Simulation summary

When Mn2TlAsTe (No. 123) is calculated with hybrid DFT (HSE06), the computed min. direct gap is 1.67 eV.

When TlAgTe (thallium silver telluride) (No. 62) is calculated with an optimally tuned hybrid with spin-orbit coupling, the computed bandgap energy is 0.8 eV.

When the Pt-Cd-Zn compound PtCd3Zn (No. 63) is calculated with DFT (r2SCAN), the crystallographic density Dx is 8.74 g cm⁻³, the decomposition energy ΔEd (compound minus competing phases) is 32 meV atom⁻¹, the atomization energy per atom is 2.33 eV/atom and the electronic density of states at the Fermi level N(EF) is 0.21 per eV per atom.

We ran DFT-PBE on NaMnCrS4 (sodium manganese chromium sulfide) (No. 74) and found that its volume is 20 Å³/atom.

We ran DFT (r2SCAN) on calcite-type CoCO3 and found that its maximum altermagnetic spin splitting is 0.13 eV and its energy gain of the most stable altermagnetic configuration over the lowest non-altermagnetic one is 4.5 meV per magnetic atom.

We ran DFT (r2SCAN) on Na2Ga3H11 (Pm) and found that its volume is 14 Å³/atom.

We ran PBE0 on double perovskite Cs2NaYCl6 and found that its formation energy is -2.3 eV/atom. Experimentally, it has a formation enthalpy of -2400 kJ/mol (ideal cryolite (elpasolite), cubic, single crystal, 298 K, solution calorimetry with thermochemical cycle).

When Rb2Co2O5 (C2/c) is calculated with r²SCAN+U, the maximum magnetic moment on an individual atom is 2.75 Bohr magnetons, the Js is 0.00 T and the ferromagnetic stabilization energy relative to the lowest competing magnetic order is -448 meV per magnetic atom.

When the Lu-Co compound Lu2Co17 (No. 166) (transition: Curie) is calculated with PBE force theorem, mean field, the mean-field Curie temperature from the magnetic force theorem is 1517 K.

When UPtGe (uranium platinum germanide) (No. 160) is calculated with DFT (r2SCAN), the crystallographic density Dx is 12.42 g cm⁻³, the atomization energy per atom is 5.69 eV/atom and the electronic density of states at the Fermi level N(EF) is 0.774 per eV per atom.

We ran DFT-PBE on PbFCl-type LaOI (No. 129) and found that its magnetization M is 0.0 μB per atom.

When Ni3Fe3O8 (nickel iron oxide) (No. 166) (transition: Curie) is calculated with r²SCAN linear response, Monte Carlo, the Curie temperature from linear response is 800 K.

We ran DFT-PBE on the Sr-Mg compound SrMg (No. 221) and found that its crystallographic density Dx is 2.53 g cm⁻³, its decomposition energy ΔEd (compound minus competing phases) is 23 meV atom⁻¹, its atomization energy per atom is 1.61 eV/atom and its electronic density of states at the Fermi level N(EF) is 0.92 per eV per atom.

We ran DFT (r2SCAN) on Sr3CoO5 (strontium cobalt oxide) (No. 140) and found that its crystallographic density Dx is 5.06 g cm⁻³, its decomposition energy ΔEd (compound minus competing phases) is 12 meV atom⁻¹ and its atomization energy per atom is 5.14 eV/atom.

We ran DFT (r2SCAN) on the Th-Ir-Zn-Ga compound Th3Ir2ZnGa3 (No. 189) (non-spin-polarized) and found that its incompressibility is 119 GPa.

We ran hybrid DFT (HSE06) on K2CuAuCl6 (P21/c) and found that its computed min. direct gap is 0.61 eV.